Calculated properties

NiBiIn<sub>4</sub> (space group P4/mmm) / PET-OMat-S (machine-learned potential) (remark: without LO-TO splitting) / highest optical phonon frequency at Γ 168 cm⁻¹
PbZn4Te2Se3 (space group Cm), on the lattice of PbCd4Te2Se3 / PBEsol / calculated bandgap 1.1 eV
Mg<sub>6</sub>AgZn (space group I4/mmm) / r2SCAN / D<sub>calc</sub> 3.289 g cm⁻³ / mean NN distance 2.909 Å / cell parameter a 4.647 Å / c 14.92 Å / ⟨d⟩ from the Ag site to its 8 NNs 2.834 Å
B2 ScPt / r2SCAN / volume per atom 18 A^3/atom; vs expt.: volume = 17.45 Å³/atom (diffraction)
NbMoRuC (space group P-6m2) / HSE06 / mean density of states in a window of roughly ±0.2 eV centred on E<sub>F</sub> 0.470 states/eV per atom
La<sub>2</sub>Pd<sub>2</sub>SnAs (space group P-6m2), fixed La<sub>2</sub>Pd<sub>2</sub>GeAs cell / vdW-DF-cx / mean density of states in a window of roughly ±0.2 eV centred on E<sub>F</sub> 0.479 states/eV per atom
WN<sub>2</sub> (space group Fd-3m) / r2SCAN / cell parameter a 8.528 Å / D<sub>calc</sub> 4.538 g cm⁻³ / mean NN distance 1.846 Å / shortest W nearest-neighbour distance 1.846 Å / longest W–neighbour distance in the first coordination sphere 1.846 Å; vs expt.: WN2 (hexagonal): density = 7700 kg/m³
ordered Ba<sub>0.8</sub>Sr<sub>0.2</sub>O (space group I4/m) / PBEsol (remark: doubtful) / CBM effective mass 0.51 mₑ
Fe<sub>7</sub>Al<sub>2</sub> (space group P-3m1) / r2SCAN / net magnetic moment μ 1.9 μ_B/atom
L12 MnPt<sub>3</sub> / r2SCAN / mean density of states in a window of roughly ±0.4 eV centred on E<sub>F</sub> 0.658 states/eV per atom / spin polarization around the Fermi energy 13.64 % / largest local spin magnetic moment μ<sub>spin</sub> 4.122 μB; vs expt.: ordered moment = 3.6 μB (Cu3Au type, for Mn, 77 K, neutron diffraction and magnetization)
ordered Sn<sub>0.1</sub>Si<sub>0.3</sub>Ge<sub>0.6</sub> (space group Cm), [010]–[100] shear strain: +3.38% / CAM-B3LYP (remark: without LO-TO splitting) / highest optical phonon frequency at Γ 419 cm⁻¹
MnAu2 (space group I4/mmm) / LDA / ΔE<sub>f</sub> 0.1 eV per atom
ordered Mg<sub>0.5</sub>Hg<sub>0.5</sub>Te (space group P3m1), external pressure of 1 GPa / PBEsol / calculated E<sub>g</sub> (direct) 0.322 eV
Sr<sub>2</sub>AgAuCo<sub>2</sub>Si<sub>4</sub> (space group C222) / r2SCAN+rVV10 / volume per atom 18 A^3/atom
YTlPbI<sub>6</sub> (space group P312) / PET-OMat-S (machine-learned potential) / volume per atom 49 A^3/atom
Hg<sub>2</sub>Mg<sub>2</sub>Se<sub>3</sub>Te (space group P-4m2) / PBEsol / volume per atom 29 A^3/atom